Crystal, Symmetry, System, Theory, Remark, Result, experiment
CoPdRhV, Pmmm, -, PBEsol, doubtful, atomic volume 12.7 Å³/atom, -
Bi-IV, -, "uniaxial ε_[010] = -3%, ε⊥ = 0", HSE06, -, computed band gap 0.00 eV, "Bi (phase not stated): band gap 0.8 eV (monolayer, planar honeycomb bonded to SiC(0001), topologically nontrivial gap)"
C24H16S2, P21/c, at 2 GPa, rVV10, -, effective mass of electrons 2.40 m_0, -
MgSb4Sr4Zn, Cm, +1.5% equibiaxial strain in (001), r2SCAN, -, atomic volume 33.8 Å³/atom, -
Au5BaZn, I-4m2, -, HSE06, doubtful: it includes the strain energy of another functional's geometry, formation energy per atom -0.38 eV per atom, -
spinel CuRh2S4, Fd-3m, -, PBEsol, -, atomic volume 16.4 Å³/atom, volume 16.76 Å³/atom (diffraction)
Al2CrIr2NiTi2, P-4m2, -, PET-OMat-S (machine-learned potential), -, compression modulus 194 GPa, -
Mg4O5V, I4/m, "spiral magnetic structure, 120° turn angle", PBEsol, -, total magnetic moment per atom 0.00 μ_B/atom, -
Al3AsP2, C2/m, C2/m configuration, PET-MAD-S 1.6 (machine-learned potential), -, Voigt–Reuss–Hill shear modulus 60.60 GPa; isotropic Young's modulus in the Voigt–Reuss–Hill (VRH) scheme 150.6 GPa; largest normal-mode wavenumber at the simulation cell's Brillouin-zone center 346.2 1/cm; energy relative to the Immm ordering -0.484 meV/atom; VRH Poisson's ratio 0.242; polycrystalline longitudinal sound velocity 7.059 km s⁻¹, -
Ag2BiIn4S4Sb, C222, -, PBEsol, -, atomic volume 27.6 Å³/atom, -
LaO4Ta, Pbca, "(001) plane strained biaxially by +2.4%, remaining dimensions unchanged", r2SCAN, -, effective mass of electrons 0.88 m_0, -
Ca5MgSTe5, Cm, +0.75% equibiaxial strain in (100), PBEsol, -, hole effective mass (harmonic mean over directions) 0.366 m_0; strain energy per atom 0.677 meV/atom; avg. in-plane stress (+ = tension) 0.560 GPa, -
GaPdPt2Sc4, R-3m, -, HSE12s, -, computed band gap 0.00 eV, -
Zr2S3, C2/m, -0.75% uniaxial strain along [100], r2SCAN, -, reflectivity R(λ = 589 nm) 32.46 %; index of refraction at 589 nm 1.405; extinction coefficient k at 589 nm 1.593; index of refraction at 193 nm 2.276; extinction coefficient k at 193 nm 1.705, -
CrSi2, Fddd, -, HSE06, -, atomic volume 11.4 Å³/atom, CrSi2 (P6422): volume 12.02 Å³/atom (diffraction)
C10H10Br6IN2P, C2/m, -, HSE06+D3(BJ), without LO-TO splitting, top zone-centre optical mode 3234 1/cm, -
Co4PdCu, P-6, on the lattice of Co4NiCu, r2SCAN+SOC, -, "near-Fermi-level density of states (DOS, window half-width ≈ 0.2 eV) 0.675 states/eV per atom; highest spin magnetic moment among all atomic sites 1.870 Bohr magnetons; maximum absolute m_orb over all atomic sites 0.065 Bohr magnetons", -
CoLiSiZr, P-43m, -, optB86b-vdW, doubtful: it includes the strain energy of another functional's geometry, energy relative to the F-43m ordering 181.8 meV/atom, -
As2N2OSTh4, C222, -, MACE-MPA-0 (machine-learned potential), -, atomic volume 21.2 Å³/atom, -
CHf2In2, R-3m, +3% equibiaxial strain in (0001), r2SCAN, -, unit-cell parameter a 3.430 angstrom; cell parameter along the c axis 30.05 angstrom; D_calc 9.740 g/cm3; ⟨dNN⟩ 2.502 angstrom; shortest bond length from In to its first coordination sphere 2.797 angstrom; largest In–ligand distance in the first coordination shell 3.430 angstrom, -
A15 GeMo3, Pm-3n, -, rev-vdW-DF2, -, formation energy per atom -0.15 eV per atom, "formation enthalpy -21 kJ/mol, or -0.0544 eV/atom"
AsInSZn, R3m, -, PET-MAD-S 1.6 (machine-learned potential), -, formation energy per atom -0.59 eV per atom, -
CoNb4PtW2, R-3m, -, r2SCAN, -, total magnetic moment per atom 0.13 μ_B/atom, -
InMnNb2, P4/mmm, "(001) plane strained biaxially by -1.5%, remaining dimensions unchanged", WC, -, "near-Fermi-level density of states (DOS, window half-width ≈ 0.2 eV) 0.758 states/eV per atom; mean Fermi velocity ⟨vF⟩ 3.431 10⁵ m/s", -